Calculated properties

Crystal	Symmetry	Case	measured	Functional	Result
Fe₂AlB₂	Pbam	-	FeAl0.5B (alloy, Cmmm): saturation moment per atom 0.488 μB (5 K, SQUID saturation magnetization)	DFT (r2SCAN)	magnetic moment per atom 0.60 μB/atom
La₄O₄TeSe	P4/mmm	-	-	evGW0	computed band gap Eg 3.68 eV
GaCrO₃	C2/m	-	-	DFT (r2SCAN)	B0 183 GPa
PbGaF₇	C2/m	-	-	r²SCAN+rVV10	average volume per atom 11.7 Å3/atom
Tl₂Ba₅Mn₅(SO₄)₁₂	P1	-	-	r²SCAN+U	average volume per atom 14.2 Å3/atom
(001) NaLa(O₂)₂ surface	Pc	-	-	DFT (r2SCAN)	E_surf 0.43 J/m^2
Li₂In₅As₃Te₄	I4̄m2	-	-	r²SCAN+rVV10	G-modulus 17 GPa; Young's modulus 44 GPa
AlNb₄N₅	P6₃/mmc	-	-	DFT (r2SCAN)	G-modulus 232 GPa; Young's modulus 562 GPa
NbO(AsO₄)	P4/n	-	-	hybrid DFT (HSE06)	computed band gap Eg 5.18 eV
(001) NaLuP₂S₆ surface	C2	-	-	r²SCAN+rVV10	ionization potential (semilocal DFT) 6.98 eV; CBM depth below vacuum (semi-local functional) 4.04 eV
Mg₈Al₁₁Sn₈As₂₇	I4̄	-	-	r²SCAN+rVV10	average volume per atom 25.4 Å3/atom
GdBi₃O₆	C2/c	-	-	hybrid DFT (HSE06)	computed band gap Eg 3.84 eV
EuCo₂P₂	I4/mmm	-	-	DFT (r2SCAN)	B0 87 GPa
Li4Rh4Pd8Ge3Si3	C2/m	(100) surface	-	RPBE	adsorption energy of atomic oxygen at the GGA-RPBE level 0.39 eV; E_ads of CO (RPBE) -0.97 eV; relative adsorption energy Ead(O) − Ead(CO) at the RPBE level 1.36 eV
(100) Fr₂O surface	Fd3̄m	-	-	r²SCAN+rVV10	ionization potential (semilocal DFT) 2.41 eV; CBM depth below vacuum (semi-local functional) 1.30 eV
sulvanite Cu3VS4	P-43m	elements: metals	-	DFT (r2SCAN)	lowest antisite pair formation energy 2.85 eV